Computed values

## KF (space group Fm-3m), on the r2SCAN structure
GLLB-SC results
calculated minimum vertical gap between the valence and conduction bands: 12.52 eV
lab value: band gap 10.9 eV

## rock-salt ScN (space group Fm-3m)
HSE results
calculated minimum vertical gap between the valence and conduction bands: 2.00 eV
lab value: smallest direct gap 2.1 eV (rock-salt)

## chalcopyrite ZGP, on the r2SCAN structure
HSE06 with spin-orbit coupling results
calculated minimum vertical gap between the valence and conduction bands: 2.03 eV
lab value: smallest direct gap 2.37 eV (chalcopyrite, 298 K)

## orthorhombic cesium cadmium telluride (Cs2Cd3Te4) (space group Ibam), on the r2SCAN+rVV10 structure
B3LYP results
calculated minimum vertical gap between the valence and conduction bands: 2.81 eV
lab value: band gap 2.45 eV (direct)

## monoclinic lead copper oxide (PbCu2O2) (space group C2/c), on the r2SCAN structure
HISS results
calculated minimum vertical gap between the valence and conduction bands: 2.24 eV
lab value: band gap 1.7 eV (powder, optical measurement)

## triclinic AgPd(IO3)3 (space group P-1)
HSEsol results
calculated minimum vertical gap between the valence and conduction bands: 3.52 eV

## monoclinic potassium indium sulfide (KInS2) (space group C2/c), on the r2SCAN+rVV10 structure
r²SCAN0 results
calculated minimum vertical gap between the valence and conduction bands: 4.22 eV

## monoclinic Na2Ti6O13 (sodium hexatitanate) (space group C2/m), on the r2SCAN structure
DD-r²SCANH results
calculated minimum vertical gap between the valence and conduction bands: 5.33 eV
lab value: band gap 3.5 eV (powder)

## orthorhombic Ba3P3O10Cl (space group Pca21)
r²SCAN results
calculated minimum vertical gap between the valence and conduction bands: 6.01 eV

## orthorhombic silver tin selenide (Ag8SnSe6) (space group Pmn21)
HSEsol results
remark: it relaxed far from the starting structure
calculated minimum vertical gap between the valence and conduction bands: 0.72 eV
lab value: band gap 0.8 eV (powder, optical absorption)

## orthorhombic LiGaSe2 (LGSe) (space group Pna21)
r²SCANh results
calculated minimum vertical gap between the valence and conduction bands: 3.33 eV
lab value: band gap 3.66 eV (at 80 K, from the optical absorption edge, on a single crystal)

## claudetite (As2O3) (space group P21/c)
revPBE+D3 results
calculated minimum vertical gap between the valence and conduction bands: 3.88 eV
lab value: band gap 4.0 eV (monoclinic)